## eta-AuSn4 (Ccce), -0.8% biaxial strain in the (010) plane
r²SCAN results
mean atomic volume: 25.3 Å3/atom
experiment: unstrained AuSn4 (Aea2): volume = 24.84 Å³/atom (diffraction)

## orthorhombic YGaAl2N4 (Pmm2, no. 25), +3.6% uniaxial strain along [010]
r²SCAN results
low-frequency dielectric constant: 11.0

## In3GaP3As (Pm)
PET-OMAD-S+D3(BJ) (machine-learned potential) results
mean atomic volume: 23.9 Å3/atom

## CrZrAs2 (P-3m1)
SevenNet-0 (machine-learned potential) results
elastic tensor component C44: 86.74 GPa
highest phonon frequency at q = 0 for the cell used in the calculation: 245.6 cm-1
Poisson's ratio (Voigt–Reuss–Hill average): 0.321
v_L (polycrystal): 5.279 km/s
transverse elastic wave velocity in the polycrystal: 2.710 km/s
elastic Debye temperature θ_D: 339.5 K

## tetragonal BaSrCa2Pt (P4/mmm, no. 123)
r²SCAN results
ρλ along the c-axis: 31.45 10⁻¹⁶ Ω m²

## orthorhombic Co2FeSn3 (Cmmm, no. 65)
SevenNet-0 (machine-learned potential) results
remark: not the ground state
VRH shear modulus G: 38.97 GPa
VRH Young's modulus: 105.5 GPa
Poisson's ratio (Voigt–Reuss–Hill average): 0.354
v_L (polycrystal): 4.522 km/s
transverse elastic wave velocity in the polycrystal: 2.150 km/s
elastic Debye temperature θ_D: 277.9 K

## rhombohedral Zn2Ga2O5 (R3m, no. 160)
DFT-LDA results
CBM effective mass: 0.21 mₑ

## SiGe3O8 (P-4), -1.2% biaxial strain in the (001) plane
r²SCAN50 results
calculated E_g (direct): 10.14 eV
strain energy: 0.572 meV per atom
mean in-plane stress (negative in compression): -0.486 GPa

## Cs2KRbAg2Sb2 (Pm)
vdW-DF3-opt2 results
CBM effective mass: 0.29 mₑ

## monoclinic Ba2Cu2STeSe (Cm, no. 8), -1% biaxial strain in the (001) plane
HSE results
distance from Ba to its farthest first-shell neighbor: 3.048 angstrom
strain perpendicular to the (001) plane: 1.030 %

## rhombohedral KAlS2 (R-3m, no. 166)
DFT-LDA results
m_h* (harmonic average over directions): 0.725 mₑ
VRH shear modulus G: 38.76 GPa
VRH Young's modulus: 97.00 GPa
elastic tensor component C11: 121.3 GPa
elastic tensor component C12: 43.68 GPa

## cubic VSi (P2_13, no. 198)
GGA-PBEsol results
mean atomic volume: 12.9 Å3/atom

## hexagonal HfWSe2Te2 (P-6m2, no. 187)
rVV10 results
D(E) averaged from about 0.2 eV below to about 0.2 eV above E_F: 0.418 states/eV per atom

## orthorhombic ordered Sn0.1Si0.5Ge0.4 (Imm2, no. 44)
PET-OMAD-S (machine-learned potential) results
heat of formation: 0.05 eV atom⁻¹

## tetragonal MgLu2Al7 (P-4m2, no. 115)
WC results
calculated energy band gap: 0.00 eV

## monoclinic Mg2ZnAl6 (C2/m, no. 12)
PET-MAD-S 1.6 (machine-learned potential) results
lowest zone-center optical phonon frequency (negative if imaginary): 82.89 cm-1